Calculated properties

[r2SCAN+rVV10] Hf2ReS3Se3 (Cm): lattice constant a = 12.90 Å, lattice constant b = 3.424 Å, lattice constant c = 10.24 Å, density = 7.414 g/cm³, mean distance to the nearest neighbour = 2.515 Å, β of the conventional cell = 119.8 °
[DFT-r2SCAN] molybdenum diarsenide (C2/m), ε_biax = +3.6% in the (001) plane: lattice constant a = 9.398 Å, lattice constant b = 3.446 Å, lattice constant c = 7.650 Å, density = 7.637 g/cm³, mean distance to the nearest neighbour = 2.603 Å, shortest distance from As to its first shell of neighbours = 2.537 Å; vs lab value: MoAs2 (C2/m): a = 9.064, b = 3.295, c = 7.715 Å (on the paper's own axes)
[DFT-r2SCAN] As4HfNi3PdTi2 (Pm): lattice constant a = 6.317 Å, lattice constant b = 3.748 Å, lattice constant c = 7.220 Å, density = 8.318 g/cm³, mean distance to the nearest neighbour = 2.433 Å, β of the conventional cell = 90.35 °
[HSE06+D3] Br2C18F10N2S2 (P2_1/c), under an applied pressure of 4 GPa: lattice constant a = 9.534 Å, lattice constant b = 14.45 Å, lattice constant c = 6.061 Å, density = 2.656 g/cm³, mean distance to the nearest neighbour = 1.384 Å, shortest distance from F to its first shell of neighbours = 1.323 Å